First-principles data

| compound | space group | system | functional | volume per atom [A^3/atom] | measured |
|---|---|---|---|---|---|
| HgCd₂MgTe₄ | Pm | - | PBEsol | 34.0 | - |
| Al₃Ga | Cmmm | - | HSE06 | 16.6 | - |
| TiZrHf₂O₈ | Cmm2 | - | PET-OMAD-S (machine-learned potential) | 11.9 | - |
| AuCd₃Ba₂Ge₄ | C222 | - | PBEsol | 23.5 | - |
| PtLiRbF₆ | P312 | - | PBEsol | 16.6 | - |
| GaCuMg₄ | I422 | - | PET-MAD-S 1.6 (machine-learned potential) | 18.9 | - |
| Mo₂SiGe₃ | Amm2 | - | HISS+SOC | 14.2 | - |
| In₂ScYN₄ | R3m | uniaxial strain ε = -2% along [0001] | PBEsol | 12.5 | - |
| Bi₃AsSe₆ | R3m | +2% (0001) biaxial strain | r2SCAN+D3(BJ) | 27.9 | - |
| AgMnSc₂C | P4/mmm | - | MACE-MPA-0 (machine-learned potential) | 15.8 | - |
| Sr₂KSbO | P4/mmm | - | HSE06 | 27.1 | - |
| Sn₂ZrC₃ | Imm2 | - | PBE0-1/3 | 16.0 | - |
| rock salt PbTe | Fm-3m | - | GFN1-xTB (tight binding) | 30.2 | volume 29.18 Å³/atom (diffraction) |
| Al₃MgBa | F222 | - | BEEF-vdW | 25.1 | - |
| Al₅Ir₄Ti | P4/mmm | - | MACE-MPA-0 (machine-learned potential) | 14.1 | - |
| PdF₄ | Fdd2 | +0.8% (001) biaxial strain | MACE-MPA-0+D3(BJ) (machine-learned potential) | 13.6 | unstrained PdF4 (Fdd2): volume 12.57 Å³/atom (diffraction) |
| GaInAsP | P-4m2 | uniaxial strain ε = +1.5% along [001] | GFN1-xTB (tight binding) | 24.6 | - |
| AgBC₄N₄ | P-43m | - | r2SCAN+D3(BJ)-ATM | 18.8 | - |
| IrLu | P6₃/mmc | - | PBEsol+U | 21.2 | IrLu (Pm-3m): volume 18.50 Å³/atom (diffraction) |
| beta-PtO₂ | Pnnm | - | PET-OMAD-S (machine-learned potential) | 10.6 | - |
| CuNbTi | P4/nmm | - | vdW-DF2 | 16.7 | - |
| SnCaO₂S | P4mm | - | LAK | 17.4 | - |
| Ru₄Sr₂Si₂AsP | Amm2 | uniaxial strain ε = -3% along [010] | mBEEF | 18.1 | - |
| Ga3Al2N4P | Cm | +1% biaxial strain in the (010) plane | PET-OMat-S (machine-learned potential) | 12.9 | - |
| YZrLi2 | Fm-3m | - | HSE06 | 22.2 | - |
| delafossite InAgO₂ | - | uniaxial strain ε = -3% along [11-20] | rSCAN | 14.5 | unstrained InAgO2 (R-3m): volume 14.63 Å³/atom (diffraction) |
| AlGa3N4 | Pmm2 | - | LDA | 11.0 | - |
| Hg₂Be₂STe₃ | Pmm2 | - | optB86b-vdW | 26.2 | - |
| AgYS₂ | P2/m | - | r2SCAN+D3(BJ) | 22.5 | - |
| BiHg₄Sb₇ | P3m1 | - | PBEsol | 28.0 | - |
| SnInAu₂Ba | I-4m2 | - | r2SCAN | 26.3 | - |
| Ge₂BiInSe₅ | Cm | - | PET-OMat-S (machine-learned potential) | 27.5 | - |